First-principles data

compound; space group; observed; theory; calculated smallest direct gap [eV]
CsCl; F-43m; CsCl (Pm-3m): band gap = 8.3 eV; DFT-r2SCAN; 5.210
rhombohedral As2 K4 Zn1; No. 166; -; DFT-r2SCAN; 1.185